[PBE+rVV10L+U] ZnGeN2 (R-3m): directional harmonic mean hole mass ⟨1/m_h*⟩⁻¹ = 0.681 mₑ
[LDA] HfZr3Ni4Sn4 (P-43m): ΔH_f = -0.8 eV atom⁻¹
[PBEsol] HfPdPb (F-43m) (remark: without LO-TO splitting): highest Γ-point phonon frequency = 178 cm-1
[PBE] tetragonal PbTiO3, at 8 GPa: volume = 12 Å3/atom [lab value: PbTiO3 (P4mm) at ambient pressure: volume = 12.67 Å³/atom (158 K, diffraction)]
[PBEsol] HfZrN2 (R3m): elastic stiffness constant C13 = 135.4 GPa, elastic stiffness constant C33 = 323.4 GPa, elastic stiffness constant C44 = 77.50 GPa, directionally averaged bare plasma frequency = 5.183 eV, bare in-plane plasma frequency ω_p,ab = 5.189 eV, Drude plasma frequency for light polarized along c = 5.172 eV
[r2SCAN] TaHfN (P4/nmm): ΔH_f = -0.8 eV atom⁻¹
[PBEsol] half-Heusler HfNiSn: Hill-averaged shear modulus G_H = 84.31 GPa, Hill Young's modulus E_H = 210.9 GPa, elastic stiffness constant C11 = 265.5 GPa, elastic stiffness constant C12 = 78.83 GPa, elastic stiffness constant C44 = 78.76 GPa [lab value: shear modulus = 65.9 GPa (half-Heusler, isotropic polycrystal, printed as c44, RUS), Young's modulus = 161.1 GPa (half-Heusler, polycrystal, hot-pressed, RUS)]
[PBEsol] Ti2Mg (P63/mmc): calculated density = 3.728 g/cm³, average distance from each atom to its closest neighbor = 2.741 Å, lattice parameter along the a axis = 4.660 Å, unit cell dimension c = 5.686 Å, average Mg-site bond length (11 nearest neighbors) = 2.910 Å
[PBEsol] GaBPSb (P3m1), +4.5% biaxial strain in the (0001) plane: elastic-constant Debye temperature T_D = 417.5 K
[LAK] ScAlN2 (R3m), +1.6% uniaxial strain along [1-100], other dimensions held (remark: doubtful: the k-points may have missed a band edge, or a crossing of bands): average electron effective mass = 1.83 mₑ
[LDA] YB2C2 (P4/mbm): average DOS within approximately ±0.2 eV of the Fermi level = 0.171 states/eV per atom
[PET-OMAD-S (machine-learned potential)] MgAg2Cd (Fm-3m): volume = 18 Å3/atom [lab value: volume = 18.29 Å³/atom (diffraction)]
[PBE] fcc Ir, at 10 GPa: volume = 14 Å3/atom [lab value: Ir (Fm-3m) at ambient pressure: volume = 14.15 Å³/atom (diffraction)]
[r2SCAN] TiTaNbC3 (I4mm): ΔH_f = -0.9 eV atom⁻¹
[PET-OMAD-S (machine-learned potential)] delafossite AgInO2, at 20 GPa: volume = 13 Å3/atom [lab value: AgInO2 (R-3m) at ambient pressure: volume = 14.63 Å³/atom (diffraction)]
[PBEsol] Pd (Fm-3m): average DOS within approximately ±0.2 eV of the Fermi level = 2.138 states/eV per atom, mean Fermi velocity ⟨v_F⟩ = 2.968 10⁵ m/s, directionally averaged bare plasma frequency = 7.462 eV, (ρλ)_avg over directions = 4.081 10⁻¹⁶ Ω m² [lab value: plasma energy = 5.67 eV (from infrared Drude fit, optical)]
[PET-MAD-S 1.6 (machine-learned potential)] L12 ScPt3: wavenumber of the lowest-lying optical phonon at the Brillouin zone centre (negative if imaginary) = 116.4 cm-1
[GFN1-xTB (tight binding)] B2NP (P3m1), +0.75% biaxial strain in the (0001) plane: volume = 9 Å3/atom
[PET-OMAD-S (machine-learned potential)] HT-LiCoO2, +1.5% biaxial strain in the (0001) plane, other dimensions held: wavenumber of the lowest-lying optical phonon at the Brillouin zone centre (negative if imaginary) = 222.6 cm-1
[PBE] SrGa2 (P6/mmm) (remark: doubtful: it includes the strain energy of another functional's geometry): ΔH_f = -0.6 eV atom⁻¹
[PBE] TaMoW2 (P4/mmm) (remark: doubtful): mean Fermi velocity ⟨v_F⟩ = 7.574 10⁵ m/s
[r2SCAN] TiVC2 (R-3m): calculated band gap = 0.0 eV
[PET-OMat-S (machine-learned potential)] RuCoSi2 (P4/mmm): elastic stiffness constant C44 = 87.89 GPa, polycrystalline Poisson's ratio ν (Hill average) = 0.319, speed of sound (longitudinal, polycrystalline) = 6.729 km/s, polycrystalline shear wave velocity = 3.472 km/s, elastic-constant Debye temperature T_D = 508.8 K
[PBEsol] wurtzite SiC, -0.8% biaxial strain in the (0001) plane (remark: without LO-TO splitting): highest Γ-point phonon frequency = 833 cm-1 [lab value: unstrained SiC (3-layer polytype, F-43m): highest zone-centre phonon = 795 cm⁻¹ (Raman)]